Task: estimate the CHGNet 0.3.0+D3(BJ) (machine-learned potential) result for a freestanding sheet of CdCl₂ [R-3m] (2 layers).
Answer: cleavage energy E_cl 0.16 J/m2

Q: What does PET-OMAD-S (machine-learned potential) give for the (11-20) face of 1T-PdTe₂ (6.1 Å film)?
A: The surface energy γ is 0.65 J/m2.

Q: What does r²SCAN give for the (100) face of ordered Hf₀.₅Zr₀.₅Si [Pmn2₁] (5.6 Å film) (remark: doubtful: it includes the strain energy of another functional's geometry)?
A: The surface energy γ is 1.88 J/m2.

Q: What does GGA-PBEsol give for the (001) surface of W2Mo3 [C2/m] (8.1 Å film)?
A: The work function is 4.17 eV.

Q: What does GGA-PBE give for a N dopant on an O site (site 2 of 3) in O₅Ta₂ [Cmmm] (5% N)?
A: The total magnetization of the cell is 1.001 μB and the largest local magnetic moment (spin contribution) is 0.456 μB.

Q: What does DFT-LDA give for a freestanding sheet of rhombohedral MoS₂ (1 layer) (remark: doubtful)?
A: The reciprocal of the direction-averaged inverse hole effective mass is 2.963 m_e.

Task: estimate the GGA-PBE result for a Si dopant on an In site in BInP₂ [P-4m2] (1 in 8).
Answer: a-axis length 3.576 Å, cell length c 5.518 Å, average bond length at the dopant site (4 nearest neighbors) 2.296 Å and lattice volume change on a per-atom basis -2.243 %

Q: What does GGA-PBEsol give for a Cr dopant on a vanadium site (site 2 of 2) in N₅Nb₂TaV₂ [P3m1] (25% Cr) (remark: doubtful: the average over energy may be far from the value at the Fermi level itself, and can even change the other way)?
A: The mean density of states in a window of roughly ±0.4 eV centred on E_F is 0.264 states/eV per atom.

Q: What does MACE-MPA-0 (machine-learned potential) give for CsRbAgInBr6 [F-43m] (remark: doubtful: the cell and its end members may not have kept one structure)?
A: The formation energy referenced to the Fm-3m phases of Cs₂AgInBr₆ and Rb₂AgInBr₆ is 0.491 meV per atom.

Task: estimate the vdW-DF-cx result for the (110) surface of NaI [Fm-3m] (6.8 Å film).
Answer: EA 2.62 eV
In the lab, NaI (Fm-3m) shows an electron affinity of 1.5 eV.

Q: What does HSE06@PBE give for the neutral Se vacancy (site 3 of 3) in ordered MoSe₁.₅Te₀.₅ [Pmm2] (24-atom cell)?
A: The calculated largest energy gap near the Fermi level is 0.624 eV and the calculated electronic gap between occupied and empty levels is 0.624 eV.
In the lab, MoSe1.5Te0.5 (alloy, P63/mmc) shows an optical gap of 1.42 eV (1 layer, photoluminescence peak).

Task: estimate the GGA-PBE result for a neutral Ir antisite on the Ti site in AlIrRuTi [Cmm2] (under +3.6% of biaxial strain in the (110) plane, 32-atom cell) (remark: doubtful).
Answer: total magnetization of the cell 0.010 μB and largest local magnetic moment (spin contribution) 0.002 μB

Q: What does GW (G0W0@PBE) give for Cs2FI [P4/mbm]?
A: The calculated electronic band gap is 5.33 eV.

Q: What does DFT-LDA give for Al₃N₆Sc₂Y [Cm] (remark: doubtful: it includes the strain energy of another functional's geometry)?
A: The formation energy referenced to the C2/m phases of YSc₅N₆ and YAl₅N₆ is 112.1 meV per atom.

Task: estimate the r2SCAN+SOC result for the (010) surface of TaWSi4 [Cmmm] (11.9 Å film).
Answer: work function 4.33 eV

Q: What does GGA-PBE give for the (001) surface of Co [Fm-3m] (14.1 Å film)?
A: The mean density of states in a window of roughly ±0.2 eV centred on E_F is 1.186 states/eV per atom, the spin polarization ratio near the Fermi energy is -75.20 % and the largest local magnetic moment (spin contribution) is 1.847 μB.

Task: estimate the r²SCAN result for the (001) face of ordered CoGe₀.₅Si₀.₅ [P2₁] (9.0 Å film).
Answer: average nearest-neighbor distance 2.274 Å, slab thickness between the outermost nuclei 8.290 Å and min. internuclear distance 2.202 Å

Task: estimate the r²SCAN result for CGe₂Si₂Sn [P3m1].
Answer: ΔH_f 0.25 eV per atom

Task: estimate the HSE result for ordered Hf₀.₅Zr₀.₅Si₀.₅Ge₀.₅O₄ [I-4m2].
Answer: calculated electronic band gap 6.44 eV

Q: What does r2SCAN+D3(BJ)-ATM give for a Ge dopant on a Sb site (4-fold site) in β-O₂Sb (1 in 12)?
A: The total magnetization of the cell is 1 μB and the largest local magnetic moment (spin contribution) is 0.136 μB.

Task: estimate the r²SCAN result for Fe₂O₈TaV [Amm2] (remark: doubtful).
Answer: reciprocal of the direction-averaged inverse hole effective mass 3.040 m_e

Q: What does GGA-PBE give for the neutral Ni vacancy (next to 1 Ge and 2 Si) in ordered SrNiSi₀.₅Ge₀.₅ [Pmm2] (24-atom cell, from the pure elements) (remark: doubtful: it includes the strain energy of another functional's geometry)?
A: The formation energy is 1.10 eV.

Task: estimate the GGA-PBEsol result for the (100) face of CoFe₂ [Fmmm] (4.2 Å film).
Answer: average nearest-neighbor distance 2.363 Å, slab thickness between the outermost nuclei 2.728 Å and min. internuclear distance 2.356 Å

Task: estimate the GGA-PBE result for the (10-10) face of ordered Sn₀.₅Si₀.₅C [P6₃mc] (14.5 Å film).
Answer: average nearest-neighbor distance 1.945 Å, slab thickness between the outermost nuclei 13.57 Å and min. internuclear distance 1.739 Å

Q: What does rSCAN give for ordered Ga₀.₂Al₀.₈As₀.₆Sb₀.₄ [R3m] (remark: doubtful: it includes the strain energy of another functional's geometry)?
A: The ΔH_f is -0.41 eV per atom.

Q: What does HSE give for ordered Sn₀.₁₂₅Si₀.₃₇₅Ge₀.₅ [P1]?
A: The calculated largest energy gap near the Fermi level is 0.639 eV and the calculated electronic gap between occupied and empty levels is 0.639 eV.

Task: estimate the GGA-PBE result for the neutral Si vacancy (site 2 of 2) in ordered Ge₀.₅Si₂.₅N₄ [I-4] (56-atom cell).
Answer: total magnetization of the cell 4 μB and largest local magnetic moment (spin contribution) 0.360 μB

Q: What does r²SCAN give for As₃BIn₂ [Imm2]?
A: The ΔH_f is -0.11 eV per atom.

Task: estimate the GGA-PBEsol result for H₆OsSr₂ [Fm-3m].
Answer: cell volume per atom 11.9 Å^3/atom

Q: What does GGA-PBE give for a Cd dopant on an Al site in ordered Ga₀.₅Al₀.₅Sb [Cm] (under -1.5% of biaxial strain in the (11-20) plane, 1 in 8)?
A: The calculated electronic gap between occupied and empty levels is 0.000 eV.

Task: estimate the LAK result for the (11-20) face of HgPbS₂ [R3m] (8.2 Å film).
Answer: EA 3.59 eV

Q: What does r²SCAN give for the (100) surface of Hf3Zr2TiN6 [C2/m] (4.7 Å film)?
A: The work function is 3.29 eV.